{"compound": "SnCu₂Ag", "space_group": "Amm2, #38", "system": "under biaxial strain of +2% in the (100) plane, other dimensions fixed", "method": "GGA-PBEsol", "computed band gap [eV]": 0.00}
{"compound": "SnHfSr₂O₆", "space_group": "P4/m, #83", "system": "(001) biaxial strain, ε = +1%", "method": "HSE06@PBE", "computed band gap [eV]": 5.19}
{"compound": "MoPt2Si3", "space_group": "Pmc21", "system": "-1.5% uniaxial strain along [001]", "method": "GGA-PBEsol", "computed band gap [eV]": 0.00}
{"compound": "ZnMg₃O₄", "space_group": "P2₁/m, #11", "method": "HSE06@PBE", "computed band gap [eV]": 4.96}
{"compound": "HgCdS₂", "space_group": "P3m1, #156", "system": "P3m1-type order, 50% pairs of dissimilar atoms", "method": "HSE", "computed band gap [eV]": 1.24}
{"compound": "LiNaSO", "space_group": "P3m1, #156", "method": "r2SCAN0", "computed band gap [eV]": 2.40}
{"compound": "SnMgS₃", "space_group": "P1, #1", "system": "at the lattice parameters of MgTiS₃", "method": "mBJ", "computed band gap [eV]": 1.30}
{"compound": "3R-GaSe", "method": "GW (G₀W₀@PBE)", "computed band gap [eV]": 1.71, "experiment": "band gap 2.0 eV"}
{"compound": "SnW3O8", "space_group": "R-3", "method": "revPBE", "computed band gap [eV]": 0.00}
{"compound": "GaInCu₂O₄", "space_group": "P2/m, #10", "system": "under uniaxial strain of -1% in the [100] direction", "method": "B3LYP", "computed band gap [eV]": 2.61}
{"compound": "InScSi₂O₇", "space_group": "C2/m, #12", "method": "HSE", "computed band gap [eV]": 5.44}
{"compound": "ZrTiN2", "space_group": "R-3m", "system": "on the lattice of ZrMoN2", "method": "GGA-PBEsol", "computed band gap [eV]": 0.00}